PET-OMat-S (machine-learned potential) gives trigonal magnesium cadmium mercury telluride (MgCdHg4Te6) (space group P3m1) (ε_biax = +0.5% in the (0001) plane) a V/N of 36.7 Å3/atom. PET-MAD-S 1.6 (machine-learned potential) predicts that tetragonal Sr2NaLaIr intermetallic (space group P4/mmm) has a V/N of 39.4 Å3/atom. PBEsol gives orthorhombic NbNi2 intermetallic (space group Cmcm) (ε_biax = +1.6% in the (001) plane) a V/N of 12.9 Å3/atom. WC gives tetragonal Ru2AuAl3 intermetallic (space group P4/mmm) a V/N of 14.1 Å3/atom. PBEsol gives MgZnTe2 (space group Pmc21) (+2.4% biaxial strain in the (100) plane) a V/N of 31.5 Å3/atom. PBEsol predicts that monoclinic ordered GeS0.2Se0.2Te0.6 (space group Cm) (ε_biax = +2% in the (001) plane) has a V/N of 24.6 Å3/atom. rSCAN gives hexagonal Y3AgAl5 intermetallic (space group P-62m) a V/N of 20.9 Å3/atom. r²SCAN+rVV10 predicts that cubic ZrIr2In intermetallic (space group Fm-3m) has a V/N of 17.2 Å3/atom. PET-MAD-S 1.6 (machine-learned potential) predicts that Sr2Ge3Al5 (space group P-4m2) has a V/N of 22.1 Å3/atom. HSE06 predicts that monoclinic SrPdIn intermetallic (space group C2/m) has a V/N of 26.0 Å3/atom. HSE06 predicts that RuWO4 (space group I41md) has a V/N of 10.8 Å3/atom. r²SCAN+SOC predicts that tetragonal Au2CuSbSe4 (space group I-42m) has a V/N of 25.4 Å3/atom. r2SCAN predicts that cubic titanium iridium phosphide (TiIrP) (space group F-43m) (external pressure of 2 GPa) has a V/N of 15.9 Å3/atom. HSE06 gives tetragonal CaCuTeF (space group P4/nmm) a V/N of 19.1 Å3/atom. optB88-vdW predicts that Nb6RuSn (space group Pm-3) has a V/N of 18.0 Å3/atom. r2SCAN predicts that ZnIn2SnN4 (space group Pmm2) has a V/N of 14.6 Å3/atom. Experiment gives SrPd5 (P6/mmm) a volume of 18.66 Å³/atom (diffraction). PBEsol predicts that hexagonal SrPd5 intermetallic (space group P6/mmm) has a V/N of 18.1 Å3/atom. SevenNet-l3i5 (machine-learned potential) predicts that monoclinic Cs2WO2S2 (space group C2/c) has a V/N of 33.5 Å3/atom. PBE0-1/3 gives RaPtBr6 (space group R-3m) a V/N of 33.3 Å3/atom. r²SCAN+D3(BJ) predicts that monoclinic titanium telluride (TiTe3) (space group P21/m) (external pressure of 4 GPa) has a V/N of 24.9 Å3/atom. When unstrained Ge (Fd-3m) is measured, the volume is 22.64 Å³/atom (298 K, diffraction). r2SCAN gives 4H-Ge (ε_[11-20] = -1.6%, uniaxial) a V/N of 22.6 Å3/atom. Measurements on unstrained V2O5 (Pmmn) find a volume of 12.91 Å³/atom (diffraction). LDA gives β-V2O5 (ε_biax = -1.2% in the (001) plane) a V/N of 10.7 Å3/atom. r2SCAN gives tetragonal Pd4Mg3Al intermetallic (space group I4/mmm) a V/N of 15.3 Å3/atom. r2SCAN gives orthorhombic Li4Al3 intermetallic (space group Immm) a V/N of 16.4 Å3/atom. PBEsol gives CsO3 (space group P21) (remark: doubtful: it relaxed to a cell whose proportions differ from the given one's by over 8%) a V/N of 19.8 Å3/atom. HSE06 gives monoclinic V3CoIr2 intermetallic (space group C2/m) a V/N of 12.8 Å3/atom. mBEEF predicts that monoclinic Y2Fe2CSi2 (space group C2/m) (external pressure of 6 GPa) has a V/N of 14.6 Å3/atom. Experiment gives AgGaTe2 (I-42d) a volume of 29.51 Å³/atom (diffraction). r2SCAN gives chalcopyrite AgGaTe2 a V/N of 30.7 Å3/atom. HSE06 predicts that hexagonal Ti6GaSn2 intermetallic (space group P-62m) has a V/N of 17.9 Å3/atom. Experiment gives PdPb2 (I4/mcm) a volume of 22.95 Å³/atom (diffraction). HSE12s predicts that PdPb2 (space group I4/mcm) has a V/N of 23.4 Å3/atom. SevenNet-l3i5 (machine-learned potential) gives trigonal Ta5W intermetallic (space group P-3m1) (external pressure of 4 GPa) a V/N of 17.7 Å3/atom. PBEsol predicts that orthorhombic Ag2IrCuAl2 intermetallic (space group F222) has a V/N of 15.9 Å3/atom.